First-principles data

* hexagonal MoSeTe (P-6m2), neutral antisite Se on the Te sublattice, 24-atom simulation cell, with respect to the elemental phases: PET-OMat-S (machine-learned potential) (remark: doubtful: it includes the strain energy of another functional's geometry) defect formation energy -0.73 eV
* delafossite CoPtO$_{2}$, (11-20) face, film thickness 8.4 Å: r²SCAN surface energy 1.74 J/m²
* monoclinic Al$_{6}$AuPtLa$_{2}$ (Cm), (0 1 0) face, film thickness 8.7 Å: PBEsol density of states within about 0.2 eV of the Fermi level 0.657 states/eV per atom
* rhombohedral magnesium tin nitride (R3m), (11-20) face, film thickness 10.1 Å: HSE06 ionization potential 5.51 eV
* gamma-GaSe (R3m), neutral Se vacancy (site 1 of 2), 28-atom cell: PBE0@PBE theoretical widest gap near the Fermi level 1.671 eV, theoretical gap between filled and empty levels 1.671 eV [observed: undoped GaSe (R3m): band gap = 2.0 eV]
* monoclinic NbTiO$_{4}$ (P2$_{1}$/c), (0 0 1) face, film thickness 5.1 Å: MACE-MPA-0 (machine-learned potential) surface energy 0.72 J/m²
* hexagonal MoNb$_{2}$CN$_{2}$ (P-6m2), (11-20) face, film thickness 5.9 Å: PBE work function 4.09 eV
* ZrSiC2 (P63mc): PBEsol (remark: doubtful) mean electronic relative permittivity 14.60, long-wavelength refractive index (mean over directions) 3.820